compound, space group, case, functional, remark, result, experiment
AuPd3In4, P3m1, -, MACE-MPA-0 (machine-learned potential), without LO-TO splitting, ω_max(Γ) 178 cm-1, -
Ga₂Al₂NAs₃, "R3m, no. 160", -, PBE, -, E_f -0.2 eV/atom, -
Gd3Co6Sn5, Immm, -, PBE+U, -, E_f -0.3 eV/atom, -
wolframite nickel tungsten oxide, -, under uniaxial strain of +2% in the [100] direction, SevenNet-l3i5 (machine-learned potential), not the ground state; without LO-TO splitting, ω_max(Γ) 838 cm-1, "unstrained NiWO4 (P2/c): highest zone-centre phonon 887 cm⁻¹ (powder, Raman scattering)"
aluminium nitride (AlN), -, under uniaxial strain of +1% in the [0001] direction, HSE03, -, computed Eg 5.3 eV, "unstrained AlN (wurtzite, P63mc): band gap 6.2 eV (300 K, direct)"
Ag₂Li₄BiSb, "P4/nmm, no. 129", under uniaxial strain of +0.5% in the [100] direction, PBEsol, -, lattice parameter c 15.06 Å; mass density 6.713 g/cm^3; avg. NN distance rNN 2.859 Å; shortest center-to-vertex distance in the Bi coordination polyhedron 2.903 Å; longest Bi bond length in the first coordination shell 3.071 Å; mean transverse normal strain -0.171 %, -
HfGeSi₂O₈, "P3m1, no. 156", -, BLYP, -, electron effective mass 0.73 m_0, -
Hf₃WO₈, "Amm2, no. 38", -, MS2, doubtful, D(E) averaged from about 0.4 eV below to about 0.4 eV above EF 0.366 states/eV per atom, -